First-principles data

Calculations on epsilon-Co [P4132] (biaxially strained by -1.2% in the (001) plane) with PBEsol yield a density of 9.339 g/cm3, a mean nearest-neighbour (NN) spacing of 2.321 Å, a shortest Co–neighbor distance in the first coordination shell of 2.243 Å, a maximum first-shell Co–neighbour separation r_max of 2.589 Å and a relative change in the (001) interplanar spacing of 1.266 %. Measurements on unstrained Co (α, hexagonal, P63/mmc) find a density of 8.9 g/cm³.

With r2SCAN, we obtain for Ta2WSiC4 [P3m1] (+1.5% biaxial strain in the (0001) plane) a cell volume per atom of 13 Å³ per atom.

With mTASK, we obtain for Zn2OCl2 [Fddd] (+1.5% uniaxial strain along [001]) a directionally averaged hole effective mass (harmonic mean) of 1.119 m0.

With HSE06, we obtain for CaZrSO6 [P312] a computed lowest direct band-gap energy E_dir of 4.256 eV.

Calculations on LaFeSi [P4/nmm] (-3% biaxial strain in the (100) plane) with r2SCAN yield a c of 7.019 Å, a density of 6.425 g/cm3, a mean nearest-neighbour (NN) spacing of 2.494 Å, a shortest Si–neighbor distance in the first coordination shell of 2.276 Å, a maximum first-shell Si–neighbour separation r_max of 2.326 Å and a relative change in the (100) interplanar spacing of 1.571 %. Experiment gives unstrained LaFeSi (tetragonal layered 111-type, P4/nmm) a = 4.11, c = 7.16 Å (powder X-ray diffraction).

With PBEsol, we obtain for cubic BaSrHgPb [F-43m] (remark: without LO-TO splitting) a top zone-centre optical mode of 98 cm-1.

Calculations on tetragonal SrMg2Ag4 [I4/mmm] (+2% strain applied along the [110] axis) with HSE06 (remark: doubtful) yield a density of states N(E) averaged over approximately EF ± 0.2 eV of 0.220 states/eV per atom.

Calculations on AlGa [Cmcm] (on the lattice of AlSb) with SG4 (remark: without LO-TO splitting) yield a top zone-centre optical mode of 189 cm-1.

Calculations on tetragonal CoIn2Ni9 [P4/mmm] with PBEsol yield a density of 9.585 g/cm3, a mean nearest-neighbour (NN) spacing of 2.492 Å, an a-axis lattice constant of 3.618 Å, a c of 10.81 Å and an average In-site bond length (12 nearest neighbors) of 2.599 Å.

Calculations on rhombohedral Al4C3 [R-3m] with vdW-DF-C09 yield a computed energy band gap of 1.3 eV. As measured, it has a band gap of 2.0 eV (approximate value).

With r2SCAN, we obtain for monoclinic Ba2SiO4 [P21/m] ((100) biaxial strain, ε∥ = -3.6%, ε⊥ = 0) (remark: doubtful) a directionally averaged hole effective mass (harmonic mean) of 5.698 m0.

With M06-HF, we obtain for rhombohedral AlSCl [R3m] a computed energy band gap of 10.1 eV.

Calculations on cubic Li2ZnTi3O8 [P213] (biaxially strained by -1.6% in the (001) plane) with HSE06 yield a computed lowest direct band-gap energy E_dir of 4.925 eV.

Calculations on Ta3Si [I-4] with PBEsol yield a density of states N(E) averaged over approximately EF ± 0.4 eV of 0.666 states/eV per atom.

With WC, we obtain for tetragonal CsCuC2 [P42/mmc] a computed lowest direct band-gap energy E_dir of 1.669 eV.

Calculations on tetragonal FePd5Sb [P4/mmm] with PBEsol yield a Debye characteristic temperature from elastic data of 331.4 K.